First-principles data

samarium mononitride (Fm-3m) / DFT-LDA / magnetic moment: 2.50 μ_B/atom; vs experiment: net moment = 0.0175 μB/atom (roughly, with spin and orbital parts nearly cancelling)
Mg3Gd2Ni2 (Cmmm) / HSE06 hybrid DFT / magnetic moment: 2.09 μ_B/atom
Ti5Co4Al (P4/mmm) / DFT (PBEsol) / magnetic moment: 0.22 μ_B/atom
MnS5F (P1) / HSE06 hybrid DFT / magnetic moment: 0.52 μ_B/atom
ScCr2Te4 (C2/m), (001) surface, 12.2 Å film / DFT-LDA / magnetic moment: 0.98 μ_B/atom
ZrNbMn4(10-10) slab (P-3m1), 4.2 Å thick / DFT (PBEsol) / magnetic moment: 0.91 μ_B/atom
VPd5(010) slab (Cmmm), 5.7 Å thick / HISS / magnetic moment: 0.29 μ_B/atom
IrCo (P-3m1) / HSE06 hybrid DFT / magnetic moment: 1.10 μ_B/atom
MnNi3(0001) slab (R-3m), 4.0 Å thick / DFT (PBEsol) / magnetic moment: 1.38 μ_B/atom
Fe5Rh(100) slab (C2/m), 12.9 Å thick / r2SCAN+rVV10 / magnetic moment: 2.58 μ_B/atom
Cr2Pt6B (Fm-3m) / MS-PBEl / magnetic moment: 0.80 μ_B/atom
SrCoGe2O6(001) slab (C2/c), 10.5 Å thick / r2SCAN meta-GGA / magnetic moment: 0.30 μ_B/atom
Fe2Ga (P2_1/m) / r2SCAN meta-GGA / magnetic moment: 1.71 μ_B/atom
V3Se2S2 (Cm) / SCAN (remark: doubtful: the cells may be in different spin or electronic states, so their differences needn't come from the stated change) / magnetic moment: 0.32 μ_B/atom
rhombohedral neodymium oxyfluoride(11-20) slab, 5.9 Å thick / DFT (PBEsol) / magnetic moment: 1.00 μ_B/atom
CoNi2, (0001)-oriented slab, slab thickness ca. 12 Å, Miller indices {111} in the underlying cubic lattice, Pt substitution at the outermost Ni positions / DFT-LDA / magnetic moment: 0.87 μ_B/atom
Ru5Co(10-10) slab (R32), 8.0 Å thick / r2SCAN meta-GGA / magnetic moment: 0.70 μ_B/atom
UNI (P4/nmm) / rVV10+SOC / magnetic moment: 0.57 μ_B/atom
BaMoF6(11-20) slab (R-3), 15.9 Å thick / DFT (PBEsol) / magnetic moment: 0.25 μ_B/atom
Fe3SnGe, (10-11) film, about 8 Å thick (on the ordered crystal's own axes), with Co for the outermost Fe / r2SCAN meta-GGA / magnetic moment: 1.33 μ_B/atom
LaCo2(11-20) slab (P6/mmm), 7.8 Å thick / HISS (remark: doubtful: the cells may be in different spin or electronic states, so their differences needn't come from the stated change) / magnetic moment: 0.95 μ_B/atom
Mn2CoZn(110) slab (P4mm), 4.0 Å thick / HISS / magnetic moment: 2.52 μ_B/atom
EuAgSeF(100) slab (P4/nmm), 10.2 Å thick / HISS / magnetic moment: 1.75 μ_B/atom
FeCo2Pd2 (P-1) / DFT (PBEsol) / magnetic moment: 1.37 μ_B/atom
TiCrMnAl (F-43m) / r2SCAN+rVV10 (remark: doubtful) / magnetic moment: 0.99 μ_B/atom
Cr6N2AsP (I-42m) / r2SCAN meta-GGA / magnetic moment: 0.63 μ_B/atom
Y3RhO7 (C222_1) / DFT (PBEsol) / magnetic moment: 0.18 μ_B/atom
Heusler TmPd2Sn / PBEsol+U / magnetic moment: 0.37 μ_B/atom
TiMn2Al(110) slab (Fm-3m), 8.3 Å thick / DFT (PBEsol) (remark: doubtful) / magnetic moment: 0.84 μ_B/atom
Mn2Zn5, (001)-oriented slab, thickness ≈ 10 Å, indexed as {11-23} in the underlying hexagonal cell, Fe substituted for the outermost Mn / HSE06 hybrid DFT / magnetic moment: 1.02 μ_B/atom
Rh5Zn, (101)-oriented slab, slab thickness ca. 10 Å, Miller indices {331} in the underlying cubic lattice, Co substitution at the outermost Rh positions / HSE06 hybrid DFT / magnetic moment: 0.67 μ_B/atom
FeCo3 (R-3m), (11-20) surface, 6.2 Å film / HSE06 hybrid DFT / magnetic moment: 2.25 μ_B/atom